Computed values

According to r²SCAN+D3(BJ), Cl6HOs (No. 12) (pressurized to 2 GPa) has an average volume per atom of 20.5 Å3/atom. According to DFT (PBEsol), Al2CuPSe2 (No. 119) has an average volume per atom of 21.0 Å3/atom. According to HSE06 hybrid DFT, Li5TlO4 (P2/m) has an average volume per atom of 9.6 Å3/atom. In the lab, Li5TlO4 (P42/nmc) shows a volume of 10.34 Å³/atom (diffraction). According to SCAN+rVV10, AlAs2B (No. 25) (+1.5% (001) biaxial strain) has an average volume per atom of 18.1 Å3/atom. According to DFT-LDA, ordered MgAs0.5P3.5 (No. 1) has an average volume per atom of 19.5 Å3/atom. According to HSE06 hybrid DFT, Al4As3In3P4 (No. 160) (pressurized to 3 GPa) has an average volume per atom of 22.8 Å3/atom. According to HISS, Cu2LaMg (No. 225) has an average volume per atom of 21.1 Å3/atom. According to r2SCAN meta-GGA, BiCdInMg (No. 47) (uniaxial strain ε = -0.8% along [001]) has an average volume per atom of 25.4 Å3/atom.